Computed values

Task: estimate the HSE06@PBE result for rhombohedral AlBN2 (space group #160) (at 5 GPa).
Answer: calculated lowest direct band-gap energy E_dir 5.374 eV

Q: What does HSE06@PBE give for orthorhombic Cs2Pb2Cl3Br3 (space group #47)?
A: The calculated lowest direct band-gap energy E_dir is 2.081 eV.
As measured, CsPbBr1.5Cl1.5 (alloy, Pnma) has a band gap of 2.72 eV.